C4H12Br4CuN2 (C2/c); MS0; highest spin moment of any atom: 0.550 μ_B
UAuCu4 (F-43m); GGA-PBEsol (remark: doubtful: a reported test of magnetic order or of stability may not show what is said of it); highest spin moment of any atom: 1.340 μ_B
RbFeCl3 (Pm-3m), -0.75% uniaxial strain along [001]; LDA+U; highest spin moment of any atom: 3.588 μ_B; vs experimental value: unstrained RbFeCl3 (P63/mmc): ordered moment 2 μB (for Fe, 1.6 K, neutron powder diffraction)
CsCrS2O8 (P-3); HSE06; highest spin moment of any atom: 2.847 μ_B
CsMnBiCl6 (P312); r²SCAN; highest spin moment of any atom: 4.533 μ_B
rutile MoO2 (P42/mnm); HSE12 (remark: doubtful: the cells may differ in a second way, such as a distortion that only some of them made, so their differences needn't come from the stated change); highest spin moment of any atom: 1.871 μ_B
SrIrPdO6 (P312); r²SCAN; highest spin moment of any atom: 1.450 μ_B
Mg2MnN3 (P-1), -1% uniaxial strain along [001]; GGA-PBEsol; highest spin moment of any atom: 0.938 μ_B; E(ε) − E(0): 0.255 meV atom⁻¹; uniaxial stress (tension positive): -0.863 GPa